Calculated properties

TiNbN2 in Pmm2 by r2SCAN meta-GGA => volume 10.3 Å³ per atom
AgAuIn4 in P4/mmm by r2SCAN meta-GGA => volume 23.8 Å³ per atom
AlB4N5 in Imm2 by PET-OMat-S+D3(BJ) (machine-learned potential) => volume 6.7 Å³ per atom
As2Se3 in P-3m1 by r²SCAN+rVV10 => volume 23.4 Å³ per atom; vs experiment: As2Se3 (P21/c): volume = 25.62 Å³/atom (diffraction)